Task: estimate the HSE06 result for tetragonal As4 Be1 Mg1 Si2 in I-4, no. 82 (ε_biax = -3% in the (001) plane).
Answer: strain perpendicular to the (001) plane 2.740 %

Task: estimate the r²SCAN result for orthorhombic Co1 Fe3 Mn1 Pt1 in Pmm2, no. 25 (in the unit cell of MnFe3PtPd).
Answer: calculated energy gap 0.00 eV

Q: What does HSE06 give for γ-TiAl in P4/mmm, no. 123 ([110]–[001] shear strain: +4.5%)?
A: The calculated energy gap is 0.00 eV.
Experiment gives unstrained TiAl (phase not stated) a band gap of 0 eV (metallic, no gap).

Task: estimate the HSE06 result for chalcopyrite AgInTe2 (at 3 GPa).
Answer: volume 32.1 A^3/atom
As measured, AgInTe2 (I-42d) at ambient pressure has a volume of 33.02 Å³/atom (diffraction).

Q: What does PET-MAD-S 1.6 (machine-learned potential) give for tetragonal Ag2 In2 Y1 in I4/mmm, no. 139?
A: The lowest zone-centre optic mode frequency (negative when imaginary) is 56.72 1/cm.

Q: What does PET-OMat-S (machine-learned potential) give for monoclinic Cd4 Cs2 K1 Rb1 Sb4 in C2/m, no. 12 (at 2 GPa)?
A: The volume is 36.2 A^3/atom.

Q: What does HSE06@PBE give for M'-YTaO4?
A: The calculated minimum direct energy gap is 6.378 eV.
Experimentally, YTaO4 (C2/c) has an optical gap of 5.0 eV (single crystal, absorption edge from Tauc plots of polarized transmittance).

Q: What does rev-vdW-DF2 give for trigonal I6 Nb1 Zr1 in P-31m, no. 162 (remark: doubtful: a missing or small moment may come from starting with too little spin, or none)?
A: The ΔHf is -1.03 eV atom⁻¹.

Q: What does PET-OMat-S (machine-learned potential) give for trigonal Mo3 N6 Ti1 V2 in P3m1, no. 156?
A: The volume is 9.6 A^3/atom.

Q: What does LDA give for Na2CdMnCl6 in R3?
A: The ΔHf is -1.46 eV atom⁻¹.

Task: estimate the r2SCAN+D3(BJ) result for monoclinic C6H14N4O6 in P2_1/c, no. 14 (ε_biax = +3% in the (100) plane) (remark: doubtful).
Answer: reciprocal of the direction-averaged inverse hole effective mass 5.848 m₀

Q: What does optB86b-vdW give for orthorhombic Pu1 Ru2 Si2 in Fmmm, no. 69 (remark: not the ground state)?
A: The magnetic moment is 0.00 Bohr magnetons per atom.

Q: What does r²SCAN give for W2RuPt in P4/mmm (on the lattice of W2RuNi)?
A: The K0 is 452 GPa.

Q: What does PBEsol give for orthorhombic Co4 Ni1 Pt3 in Immm, no. 71?
A: The magnetic moment is 1.11 Bohr magnetons per atom.

Task: estimate the OFR2 result for monoclinic As2 Cr1 in C2/m, no. 12.
Answer: DOS within ~0.2 eV of EF 0.438 states/eV per atom

Task: estimate the vdW-DF-cx result for hexagonal Fe3 Ir1 in P6_3/mmc, no. 194 (remark: doubtful: it includes the strain energy of another functional's geometry).
Answer: ΔHf -0.08 eV atom⁻¹

Task: estimate the RPA@PBEsol result for cubic Ru7 Ta1 in Fm-3m, no. 225 (remark: doubtful: it includes the strain energy of another functional's geometry).
Answer: ΔHf -0.04 eV atom⁻¹

Q: What does r²SCAN give for Ti7Mo in P4/mmm?
A: The DOS within ~0.2 eV of EF is 1.814 states/eV per atom.

Task: estimate the LDA result for rhombohedral S2 Ta1 in R-3m, no. 166 (at 4 GPa).
Answer: reflectance at 589 nm 35.33 %, refractive index at a wavelength of 589 nm 1.592, k at 589 nm 1.768, refractive index at a wavelength of 193 nm 2.509 and k at 193 nm 2.346

Q: What does MACE-MPA-0 (machine-learned potential) give for tetragonal N1 P1 V3 in I4/mcm, no. 140?
A: The ΔHf is -0.80 eV atom⁻¹.

Task: estimate the BEEF-vdW result for monoclinic Hg1 Mg2 Se4 Zn1 in Cm, no. 8 (-2% uniaxial strain parallel to [100]).
Answer: volume 27.2 A^3/atom

Q: What does PBEsol+D3 give for rhombohedral Cu3 Na2 P2 Rb1 in R-3m, no. 166?
A: The average electron effective mass is 0.11 m₀.

Q: What does PET-OMAD-S (machine-learned potential) give for Mg4SnSe2Te3 in R3m?
A: The K0 is 52 GPa.

Q: What does PBEsol give for tetragonal Co1 Ni5 Pd1 Pt1 in P4/mmm, no. 123 (+1% uniaxial strain parallel to [110])?
A: The cell parameter a is 3.687 Å, the cell parameter along the c axis is 6.857 Å, the density ρ is 11.65 g/cm^3, the average distance from each atom to its closest neighbor is 2.469 Å, the shortest Ni nearest-neighbour distance is 2.427 Å and the longest center-to-vertex distance in the Ni coordination polyhedron is 2.619 Å.